Li2B10H10 (P6422): calculated and measured properties

### Volume
| source | value | notes |
|---|---|---|
| r2SCAN | 9.54 Å³/atom | calculated |
| expt. | 9.55 Å³/atom | 7 K, diffraction |